DFT results

C12H10BrCuN6 in P-1 by r2SCAN+rVV10 => nearest neighbours (N–H) 1.02 Å, nearest neighbours (C–H) 1.08 Å, nearest neighbours (C–N) 1.32 Å, nearest neighbours (C–C) 1.39 Å, nearest neighbours (Cu–N) 1.96 Å, nearest neighbours (H–Br) 2.25 Å
monoclinic CsRbTl$_{2}$F$_{4}$ (cesium rubidium thallium fluoride) in P2/m by DFT-r2SCAN => volume 23 Å³/atom
tetragonal LaZn$_{11}$ intermetallic in I4$_{1}$/amd by DFT-r2SCAN (remark: metallic, and in good metals electrons carry most of the heat) => bulk over shear modulus 1.60, longitudinal sound speed 4.73 km/s, transverse sound speed 2.76 km/s, mean sound speed 3.06 km/s, Debye temperature 363 K, minimum lattice thermal conductivity 0.91 W/(m K); vs lab value: Debye temperature 353 K (single crystal, calorimetric, relaxation calorimetry)
rhombohedral Li$_{4}$NdTm$_{3}$Se$_{8}$ (lithium neodymium thulium selenide) in R-3m by DFT-r2SCAN => mean electron effective mass 0.49 m_e
Rb2AgCdCl5 in Cmc21 by r2SCAN+rVV10 => mean Bader basin volume (Rb) 26.5 Å³, mean Bader basin volume (Ag) 23.4 Å³, mean Bader basin volume (Cd) 16.5 Å³, mean Bader basin volume (Cl) 30.6 Å³
cubic MgPdAgIn intermetallic in F-43m by DFT-r2SCAN => states at the Fermi level 0.28 per eV per atom
tetragonal Y$_{2}$FePtC (yttrium iron platinum carbide) in P4/mmm by DFT-r2SCAN => states at the Fermi level per eV per atom of its element (Y 4d) 0.59, states at the Fermi level per eV per atom of its element (Fe 3d) 0.49, states at the Fermi level per eV per atom of its element (Pt 5d) 0.17, states at the Fermi level per eV per atom of its element (C 2p) 0.18
Ag15Nb2V3S20 in P-42m by r2SCAN+rVV10 => nearest neighbours (V–S) 2.24 Å, nearest neighbours (Nb–S) 2.34 Å, nearest neighbours (Ag–S) 2.48 Å
K2TaPN4 in I-4, tetragonal by DFT-r2SCAN => mean Bader charge (K) 0.82 e, mean Bader charge (Ta) 2.52 e, mean Bader charge (P) 3.62 e, mean Bader charge (N) -1.95 e
PtCuZn3Sn2 in P63/mmc by DFT-r2SCAN => states at the Fermi level 0.25 per eV per atom
Tl2(SeH)Cl in P21/m by r2SCAN+rVV10 => mean electron effective mass 0.31 m_e
tetragonal ScPd$_{7}$As$_{2}$ (scandium palladium arsenide) in I4/mmm by DFT-r2SCAN => mean interband ε2 from 800 to 2500 nm 25
orthorhombic CsScUSe$_{5}$ (cesium scandium uranium selenide) in Cmcm by r2SCAN+rVV10 => formation energy -1.6 eV/atom
TiAl8 in I4/mmm by DFT-r2SCAN => formation energy -0.1 eV/atom
orthorhombic NiPt$_{6}$Sb (nickel platinum antimonide) in Fmmm by DFT-r2SCAN => volume 15 Å³/atom
CeIrSi3 in I4mm by DFT-r2SCAN => interband ε2 (0.5 eV) 49, interband ε2 (0.75 eV) 43, interband ε2 (1 eV) 28, interband ε2 (1.25 eV) 26, interband ε2 (1.5 eV) 29, interband ε2 (2 eV) 26
KLi2SnF8 in P-1 by DFT-r2SCAN => energy above hull 50 meV/atom, cohesive energy 3.92 eV/atom, density 3.24 g/cm³, formation energy with spin-orbit coupling -2.723 eV/atom
orthorhombic W$_{3}$CrB$_{2}$ (tungsten chromium boride) in Fmm2 by DFT-r2SCAN => formation energy -0.2 eV/atom
tetragonal BaMnGe (barium manganese germanide) in P4/nmm by DFT-r2SCAN => reflectance (450 nm) 42 %, reflectance (550 nm) 47 %, reflectance (633 nm) 44 %, reflectance (650 nm) 43 %
Hf3MnAl3Ge2 in P-62m by DFT-r2SCAN => states at the Fermi level 0.36 per eV per atom
rhombohedral K$_{2}$PuW$_{3}$O$_{12}$ (potassium plutonium tungsten oxide) in R-3m by DFT-r2SCAN => volume 16 Å³/atom
orthorhombic Bi$_{2}$MoSbO$_{8}$ in Cmmm by r2SCAN+U => field gradient Vzz (Bi) -7.78 ×10²¹ V/m², field gradient's asymmetry (Bi) 0.77, quadrupole coupling size (Bi) 79.4 MHz, highest NQR line (Bi) 12.6 MHz, field gradient Vzz (Mo) -20.8 ×10²¹ V/m², field gradient's asymmetry (Mo) 0.68
tetragonal HfTiFeRu intermetallic in P4mm by DFT-r2SCAN => mean Bader charge (Hf) 1.38 e, mean Bader charge (Ti) 1.36 e, mean Bader charge (Fe) -1.18 e, mean Bader charge (Ru) -1.55 e
hexagonal Rb$_{3}$Ti$_{3}$P$_{7}$S$_{25}$ in P6$_{3}$ by r2SCAN+rVV10 => gap slope with pressure 22.1 meV/GPa, computed gap slope with log volume -0.34 eV, computed least direct gap slope with log volume -0.34 eV, hydrostatic bulk modulus 15.5 GPa